DFT results

PET-OMAD-S (machine-learned potential) run on Ba₃Al₂ in P3̄m1 (remark: without LO-TO splitting) finished: maximum zone-center phonon frequency (no LO-TO splitting) = 168 cm-1
rVV10 run on Sc3AsS2Se4 in Cm, +0.75% uniaxial strain along [010] finished: strain energy Es = 0.384 meV per atom, uniaxial stress (tension positive) = 0.699 GPa
GGA-PBEsol run on Ta₄Cr₃ in I4/mmm, on the lattice of Ta4Mo3 finished: mean nearest-neighbor separation = 2.738 Å, ⟨dNN⟩ (Cr site, 8-fold coordination) = 2.750 Å
HSE run on YNbO4 in Cmmm finished: calculated Eg = 3.9 eV; vs experiment: YNbO4 (monoclinic fergusonite, C2/c): band gap = 4.56 eV (powder, 300 K, diffuse reflectance)
r2SCAN+rVV10 run on GeSeSO₈ in Cm finished: enthalpy of mixing ΔH_mix from the C2/m end members GeS₂O₈ and GeSe₂O₈ = 2.589 meV per atom
r2SCAN+rVV10 run on W2MoSiC4 in P3m1 finished: DOS within ~0.2 eV of EF = 0.458 states/eV per atom
PET-OMAD-S (machine-learned potential) run on Cs2MgIBr3 in Immm finished: shear modulus (VRH average) = 7.01 GPa, VRH-averaged elastic modulus E = 18.34 GPa, highest Γ-point phonon frequency of the simulation cell = 220.5 cm-1, enthalpy of mixing ΔH_mix from the I4/mmm end members Cs₂MgBr₄ and Cs₂MgI₄ = 26.38 meV per atom, Poisson's ratio from the Hill-averaged bulk and shear moduli = 0.309, speed of sound (longitudinal, polycrystalline) = 2.501 km/s
r2SCAN+SOC run on Tl₃VSeS₃ in R3m finished: formation energy = -0.7 eV atom⁻¹
LDA run on ZnCd₂Se₃ in P3m1, -2% uniaxial strain along [0001] finished: volume per atom = 25 Å3/atom
GGA-PBEsol run on CaZrN2 in R-3m, +1% biaxial strain in the (0001) plane, other dimensions held finished: strain energy Es = 3.627 meV per atom, ⟨σ∥⟩ (tension positive) = 4.467 GPa
LDA run on CaGaN in P4₂/mmc finished: formation energy = -0.6 eV atom⁻¹
GGA-PBEsol run on IrPdCuGa in F4̄3m (remark: without LO-TO splitting) finished: maximum zone-center phonon frequency (no LO-TO splitting) = 217 cm-1
optB86b-vdW run on YAgZn in P6̄m2 finished: volume per atom = 21 Å3/atom
HSE run on Ba₂Ag₆SnPb in Amm2 finished: calculated Eg = 0.0 eV
LDA run on PdCuZn₄ in C2/m finished: volume per atom = 13 Å3/atom
PET-OMat-S (machine-learned potential) run on Al₄N₃P in Pm finished: Debye temperature from elastic constants = 766.8 K
HSE run on SrIn₂O₄ in Pnma finished: calculated minimum direct band gap = 3.568 eV; vs experiment: band gap = 3.6 eV (tunnel structure)
HSE run on Co₄HfV₃ in Im3̄m finished: magnetization M = 0.9 Bohr magnetons per atom
GGA-PBEsol run on LiMgPdSn in F4̄3m finished: formation energy = -0.6 eV atom⁻¹
GGA-PBEsol run on InAlBSb3 in Cm finished: transverse wave speed cT in a polycrystalline solid = 2.454 km/s, Debye temperature from elastic constants = 272.9 K
GGA-PBEsol run on Na2In4I3Cl3 in C2 finished: average electronic part of the relative permittivity = 6.646, long-wavelength refractive index n∞ averaged over polarisation directions = 2.578
SOGGA run on α-Li₃BN₂ (remark: without LO-TO splitting) finished: maximum zone-center phonon frequency (no LO-TO splitting) = 1696 cm-1
HISS run on Pd5Pt3Si4 in I-42m finished: calculated Eg = 0.0 eV
GGA-PBEsol run on KGaGe in P6₃/mmc finished: second-order elastic constant C33 = 41.70 GPa, second-order elastic constant C44 = 12.32 GPa, Poisson's ratio from the Hill-averaged bulk and shear moduli = 0.204, speed of sound (longitudinal, polycrystalline) = 4.200 km/s, transverse wave speed cT in a polycrystalline solid = 2.561 km/s, Debye temperature from elastic constants = 279.0 K
LDA run on KAgSbCl₆ in C2 (remark: doubtful: it relaxed to a cell whose proportions differ from the given one's by over 8%) finished: formation energy = -1.1 eV atom⁻¹
HSE run on ZrCdAg2 in I-4m2 (remark: doubtful: it includes the strain energy of another functional's geometry) finished: formation energy = 0.0 eV atom⁻¹
PET-MAD-S 1.6 (machine-learned potential) run on In₄Al₄SbAs₇ in R3m finished: B0 = 60 GPa
r²SCAN run on AgInGeS4 in I-4 finished: B0 = 34 GPa
HISS run on In2SnS in I-42d finished: volume per atom = 30 Å3/atom
rVV10 run on CaAgTeI in R3̄m finished: formation energy = -1.2 eV atom⁻¹
r²SCAN run on TiIr₄Al₃ in I4/mmm finished: calculated Eg = 0.0 eV
SCAN run on MgYNi₂Si₂ in P3̄m1 finished: volume per atom = 15 Å3/atom